Calculated properties

Y3C [C2/m], spin-orbit: if heavy by r2SCAN meta-GGA -> line resistivity at 8 nm linewidth and 300 K (square cross-section, r2SCAN with any spin-orbit coupling correction) 140.7 μΩ-cm
Li5Mg2Ag5 intermetallic [C2/m, #12], (1 1 0)-oriented surface by r2SCAN meta-GGA -> work function Φ 3.18 eV
calcium magnesium fluoride (CaMgF4) [P21/c, #14], (0 0 1)-oriented surface by r2SCAN meta-GGA -> surface energy 0.74 J m⁻²
ZrAsS [Immm] by r2SCAN+rVV10 -> cell volume per atom 19.2 Å³/atom
Hf3SiO8 [I-42m, #121] by r2SCAN meta-GGA -> D_calc 9.07 g/cm3, ΔE vs. competing phases 58 meV/atom, E_coh 7.44 eV atom⁻¹
SnLi2SiS4 [I-42m, #121] by r2SCAN meta-GGA -> enthalpy of formation -1.00 eV atom⁻¹
AgC3N4H2 [Pna21, #33] by r2SCAN meta-GGA -> cell volume per atom 11.7 Å³/atom; vs experimental value: volume 11.56 Å³/atom (298 K, diffraction)
fluorite-type Ga2Pt by r2SCAN meta-GGA -> enthalpy of formation -0.63 eV atom⁻¹
iron aluminum silicide (Fe4Al3Si) [I4/mmm, #139] by r2SCAN meta-GGA -> spectral width of the hyperbolic region 0.00 eV, CIELAB chroma 7, L* value 74, colour coordinate a* 1, yellowness (b*) 7, minimum plasma energy over polarizations 3.96 eV
orthorhombic zirconium(IV) nitride by r2SCAN+rVV10 -> net magnetic moment μ 0.00 μ_B/atom
potassium sodium selenide (KNaSe) [Pnma, #62] by MPB, on r2SCAN+rVV10 with the gap of HSE06 -> smallest distance between the centers of two waveguides for 1550 nm light 2625 nm
tantalum cobalt arsenide (Ta4CoAs) [I422, #97] by phonons alone in r2SCAN, at 300 K -> electron MFP at room temperature from r²SCAN 6.6 nm
Ti3NiZn2 intermetallic [P4mm, #99] by r2SCAN meta-GGA -> cell volume per atom 14.7 Å³/atom
MgZr3Zn4 intermetallic [I4/mmm, #139] by linear response in r2SCAN -> electron-phonon mass enhancement parameter λ 0.23
hafnium nickel tin half-Heusler by r2SCAN meta-GGA -> net magnetic moment μ 0.00 μ_B/atom
hafnium titanium antimonide (HfTiSb) [Pnma, #62] by r2SCAN meta-GGA -> enthalpy of formation -0.59 eV atom⁻¹